Compound  Symmetry  System  Functional  Remark  Result  measured
VBC  P-6m2  +2.4% biaxial strain in the (11-20) plane  DFT-PBE  -  DOS near E_F (about ±0.2 eV) 0.603 states/eV per atom; Fermi velocity averaged over the Fermi surface 3.999 10⁵ m/s  -
Fe3Co2Mn  P-3m1  -  WC  -  DOS near E_F (about ±0.2 eV) 1.001 states/eV per atom; spin polarization P close to the Fermi level 25.71 %; maximum site-projected spin moment 2.599 Bohr magnetons  -
Zr2N  P42/mnm  -  r²SCAN+rVV10  -  DOS near E_F (about ±0.2 eV) 0.443 states/eV per atom  -
WC-type tantalum arsenide  -  +3% biaxial strain in the (0001) plane  optB88-vdW  -  DOS near E_F (about ±0.2 eV) 0.181 states/eV per atom; Fermi velocity averaged over the Fermi surface 3.574 10⁵ m/s; ΔE vs. the undeformed cell 22.36 meV/atom; mean biaxial stress (tension positive) 6.406 GPa  -
Ti2PdNiSi4  Pm  at 4.5 GPa  DFT (r2SCAN)  -  DOS near E_F (about ±0.2 eV) 0.373 states/eV per atom  -
Co3Ir  Pmm2  +3% biaxial strain in the (001) plane, other dimensions held  DFT-PBE  -  DOS near E_F (about ±0.2 eV) 1.132 states/eV per atom; spin polarization P close to the Fermi level -35.54 %; maximum site-projected spin moment 1.858 Bohr magnetons; mean biaxial stress (tension positive) 13.44 GPa  -
Hg3Sb2  Pn-3m  -  DFT-PBEsol  doubtful  DOS near E_F (about ±0.2 eV) 0.426 states/eV per atom  -
HfV3Si4  Pm  -  DFT (LDA)  -  DOS near E_F (about ±0.2 eV) 0.727 states/eV per atom  -
HfMoN2  P-6m2  -  rSCAN  -  DOS near E_F (about ±0.2 eV) 0.236 states/eV per atom; Fermi velocity averaged over the Fermi surface 2.350 10⁵ m/s  -
Ni2MnIn  Fm-3m  -1.6% biaxial strain in the (001) plane  optB86b-vdW  -  DOS near E_F (about ±0.2 eV) 0.706 states/eV per atom; Fermi velocity averaged over the Fermi surface 4.387 10⁵ m/s; spin polarization P close to the Fermi level -35.34 %; maximum site-projected spin moment 3.506 Bohr magnetons  unstrained Ni2MnIn (Fm-3m): ordered moment 3.7 μB (for Mn, 15 K, XMCD)
TiGeSi  F222  +3% uniaxial strain along [001], other dimensions held  DFT-PBEsol  -  DOS near E_F (about ±0.2 eV) 0.407 states/eV per atom  -
VTiCN  R3m  -1.2% uniaxial strain along [0001]  DFT (r2SCAN)  -  DOS near E_F (about ±0.2 eV) 0.419 states/eV per atom; Fermi velocity averaged over the Fermi surface 4.370 10⁵ m/s; ΔE vs. the undeformed cell 2.222 meV/atom; applied uniaxial stress (σ > 0 for tension) -6.084 GPa  -